CsRbPdC2 (P3m1, no. 156) | PET-OMAD-S (machine-learned potential) | arithmetic mean of the Voigt and Reuss shear moduli: 14.04 GPa | modulus of elasticity (Hill average): 36.84 GPa | maximum zone-centre vibrational frequency of the computational cell: 1817 cm-1 | ΔE_mix vs. P-3m1 Rb2PdC2 and P-3m1 Cs2PdC2: 4.980 meV/atom | ν_H: 0.312
diamond cubic Si (Fd-3m), at 6 GPa | GW (G₀W₀@PBE) | theoretical band gap: 1.0 eV; vs measured: Si (crystalline, Fd-3m) at ambient pressure: band gap = 1.1 eV
CuAu-ordered InGaP2, +3% (001) biaxial strain | GFN1-xTB (tight binding) | atomic volume: 25 A^3/atom
Zn2STe (P3m1, no. 156), under 1 GPa pressure | GGA-PBEsol | atomic volume: 23 A^3/atom
Sc2GaN3 (I4/mmm, no. 139), using the Sc2AlN3 cell parameters | optB88-vdW | theoretical smallest valence-to-conduction band gap at the same k-point: 0.507 eV
graphite (carbon) (P6_3/mmc, no. 194) | rev-vdW-DF2 | elastic stiffness constant C44: 5.11 GPa | ν_H: 0.207; vs measured: C44 = 4.5 GPa (graphite), Poisson's ratio = 0.31 (graphite, polycrystal, 298 K, isotropic graphite, extrapolated to zero porosity)
wurtzite zinc monosulfide (P6_3mc, no. 186), under 7.5 GPa pressure | PET-OMAD-S (machine-learned potential) | arithmetic mean of the Voigt and Reuss shear moduli: 32.98 GPa | modulus of elasticity (Hill average): 89.91 GPa | elastic stiffness constant C11: 156.3 GPa | elastic stiffness constant C12: 93.01 GPa | elastic stiffness constant C13: 75.21 GPa | elastic stiffness constant C33: 185.9 GPa; vs measured: ZnS (P63mc) at ambient pressure: shear modulus = 33.3 GPa (single crystal), Young's modulus = 87.3 GPa (single crystal), C11 = 122 GPa (single crystal, ultrasonic), C12 = 59 GPa (single crystal, ultrasonic), C33 = 140.8 GPa; ZnS (wurtzite (2H), P63mc) at ambient pressure: C13 = 45 GPa (single crystal, 298 K)
SrNa (Pm-3m, no. 221) | r²SCAN | atomic volume: 47 A^3/atom
Pt2Al3 (P-3m1, no. 164), +1.5% (0001) biaxial strain | PW91 | atomic volume: 17 A^3/atom
Zr3NbN4 (Pm-3m) | PET-OMat-S (machine-learned potential) | atomic volume: 12 A^3/atom
rock-salt SrS (Fm-3m), at 2 GPa | GGA-PBEsol | theoretical band gap: 2.2 eV; vs measured: SrS (Fm-3m) at ambient pressure: band gap = 4.1 eV
hexagonal La2O3 (P-3m1), +1% uniaxial strain along [11-20] | GGA-PBEsol | strain energy: 0.434 meV/atom | tension-positive uniaxial stress: 0.929 GPa